Simulation summary

Within HSE06 hybrid DFT, Ca2La4Hf2ON [I4/mmm, No. 139] is found to have a computed VBM–CBM gap of 0.00 eV.
Within GGA-PBEsol, AlBNAs [R3m, No. 160] is found to have an incompressibility of 153 GPa.
Ba3SrNb2O9 [P-3m1] (+2.4% biaxial strain in the (0001) plane) was studied in MS-PBEl, where its computed lowest direct band-gap energy E_dir equals 3.146 eV.
In the lab, Ni3Sn (Pm-3m) shows a volume of 13.03 Å³/atom (diffraction). L12 Ni3Sn was studied in DFT-LDA, where its average volume per atom equals 12.0 Å³ per atom.